First-principles data

r²SCAN run on Sn(SCN)2 (P-1) finished: r²SCAN energy gap without spin-orbit interaction = 2.64 eV [measured: optical gap 3.37 eV (powder, diffuse reflectance)]
r²SCAN run on C6H13NO4 (P2/c) finished: r²SCAN energy gap without spin-orbit interaction = 3.64 eV
r²SCAN run on LiVN2 (Pna21) finished: r²SCAN energy gap without spin-orbit interaction = 1.58 eV
r²SCAN run on FrClF4 (C2/c) finished: r²SCAN energy gap without spin-orbit interaction = 4.21 eV
r²SCAN run on FrAt2 (C2/m) finished: r²SCAN energy gap without spin-orbit interaction = 1.11 eV
r²SCAN run on ThS2Br2 (C2/m) finished: r²SCAN energy gap without spin-orbit interaction = 2.46 eV
r²SCAN run on Li4BeH6 (Cc) finished: r²SCAN energy gap without spin-orbit interaction = 5.12 eV
r²SCAN run on Ba2Sr2Bi2O (I4/mmm) finished: r²SCAN energy gap without spin-orbit interaction = 0.79 eV